Computed values

When substitutional antimony on the selenium site (next to 1 Mg and 3 Zn) in Zn3Mg3TeSe5 (space group P31m) (20% Sb-doped) is calculated with mBJ (remark: doubtful: the moment doesn't fit the electron count, so bands are partly filled on this k-mesh), the calculated largest Eg near the Fermi energy is 2.280 eV and the calculated occupied-unoccupied gap is 0.000 eV.
In the lab, undoped SiC (15R, R3m) shows a band gap of 3.02 eV (0 K, indirect). We ran DFT-PBEsol on substitutional boron on the carbon site (site 2 of 5) in 15R-SiC (1/20 substitution) and found that its calculated largest Eg near the Fermi energy is 1.160 eV and its calculated occupied-unoccupied gap is 0.000 eV.
We ran DFT-HSE06 on a neutral vacancy on the zirconium sublattice (site 2 of 2) in Zr3HfO8 (space group P-42m) (24 atoms per supercell) and found that its calculated largest Eg near the Fermi energy is 2.805 eV, its calculated occupied-unoccupied gap is 2.050 eV, its total magnetic moment per cell is 4 μB and its maximum site-projected spin moment is 0.698 μB.
When a neutral Se-on-S antisite (next to 3 In) in InGa3Se2S2 (space group P3m1) (32-atom cell) is calculated with PBE0@PBE, the calculated largest Eg near the Fermi energy is 2.311 eV and the calculated occupied-unoccupied gap is 2.311 eV.
We ran HSE06@PBE on a neutral vacancy on the oxygen sublattice (next to 4 Mg and 2 Zn) in ZnMg5O6 (space group C2/m) (24 atoms per supercell) and found that its calculated largest Eg near the Fermi energy is 3.058 eV and its calculated occupied-unoccupied gap is 3.058 eV.
We ran r2SCAN0 on SnGeO4 (space group Cmmm) and found that its calculated largest Eg near the Fermi energy is 3.603 eV and its calculated occupied-unoccupied gap is 3.603 eV.
In experiments on undoped C (diamond, Fd-3m), the band gap is 5.5 eV (300 K). When substitutional nitrogen in cubic diamond (C) (1/54 substitution) is calculated with RPBE, the calculated largest Eg near the Fermi energy is 3.139 eV and the calculated occupied-unoccupied gap is 0.000 eV.
We ran mBJ on a neutral O vacancy (4-fold site) in SnSiO4 (space group Cmmm) (24-atom cell) and found that its calculated largest Eg near the Fermi energy is 3.114 eV and its calculated occupied-unoccupied gap is 3.114 eV.
When Se substituting for Te in MgCdTe2 (space group P-4m2) (1 in 16) is calculated with HSE06@PBE, the calculated largest Eg near the Fermi energy is 2.093 eV and the calculated occupied-unoccupied gap is 2.093 eV.
When Si8O15N (space group C2) is calculated with HSE06@PBE, the calculated largest Eg near the Fermi energy is 3.519 eV, the calculated occupied-unoccupied gap is 2.815 eV and the maximum site-projected spin moment is 0.286 μB.
In the lab, undoped GaInP2 (alloy, F-43m) shows a band gap of 1.9 eV (295 K). When substitutional magnesium on the indium site in CuAu-ordered GaInP2 (1/8 substitution) is calculated with DFT-PBE, the calculated largest Eg near the Fermi energy is 0.875 eV and the calculated occupied-unoccupied gap is 0.000 eV.
When substitutional cerium on the silicon site (site 1 of 2) in GeSi5N8 (space group I-4) (1/10 substitution) is calculated with DFT-HSE06, the calculated largest Eg near the Fermi energy is 2.591 eV and the calculated occupied-unoccupied gap is 2.591 eV.
When neutral thallium on the gallium site in GaTlZnO4 (space group R3m) (28 atoms per supercell) is calculated with HSE06@PBE, the calculated largest Eg near the Fermi energy is 1.632 eV and the calculated occupied-unoccupied gap is 1.632 eV.
We ran DFT-PBE on GeSi15 (space group Cm) and found that its calculated largest Eg near the Fermi energy is 0.228 eV and its calculated occupied-unoccupied gap is 0.228 eV.
In experiments on undoped GaP (zincblende, F-43m), the band gap is 2.27 eV (300 K). When substitutional indium on the gallium site in GaP (space group R-3m) (1/26 substitution) is calculated with DFT-HSE06, the calculated largest Eg near the Fermi energy is 1.487 eV and the calculated occupied-unoccupied gap is 1.487 eV.
We ran DFT-PBE on a free-standing 2D crystal of ZrS2 and found that its calculated largest Eg near the Fermi energy is 1.062 eV and its calculated occupied-unoccupied gap is 1.062 eV.
When Al3ScN4 (space group Pm-3m) is calculated with r2SCAN+D3(BJ)-ATM, the calculated largest Eg near the Fermi energy is 2.569 eV and the calculated occupied-unoccupied gap is 2.569 eV.
When I substituting for S (site 5 of 6) in Hf3ZrS6Se2 (space group Cm) (1 in 12) is calculated with PBE+D3(BJ), the calculated largest Eg near the Fermi energy is 0.437 eV and the calculated occupied-unoccupied gap is 0.000 eV.
We ran B3LYP on neutral yttrium on the scandium site in AlScY2N4 (space group R-3m) (32 atoms per supercell) and found that its calculated largest Eg near the Fermi energy is 1.680 eV and its calculated occupied-unoccupied gap is 1.680 eV.
When AlScO3 (space group Cm) is calculated with DFT-HSE06, the calculated largest Eg near the Fermi energy is 5.640 eV and the calculated occupied-unoccupied gap is 5.640 eV.
As measured, undoped SiO2 (phase not stated) has a band gap of 9.2 eV. When a neutral vacancy on the oxygen sublattice (site 4 of 5) in SiO2 (space group C2) (36 atoms per supercell) is calculated with DFT-PBE, the calculated largest Eg near the Fermi energy is 4.654 eV and the calculated occupied-unoccupied gap is 4.654 eV.
We ran HSE06@PBE on a neutral B-on-Al antisite in AlBN2 (space group R3m) (28-atom cell) and found that its calculated largest Eg near the Fermi energy is 4.646 eV and its calculated occupied-unoccupied gap is 4.646 eV.
When FeTeSe (space group Pmn2_1) is calculated with DFT-HSE06, the calculated largest Eg near the Fermi energy is 1.469 eV and the calculated occupied-unoccupied gap is 1.469 eV.
We ran DFT-PBEsol on a neutral vacancy on the lanthanum sublattice in AlFeLa2O6 (space group R-3) (40 atoms per supercell) and found that its calculated largest Eg near the Fermi energy is 0.371 eV and its calculated occupied-unoccupied gap is 0.027 eV.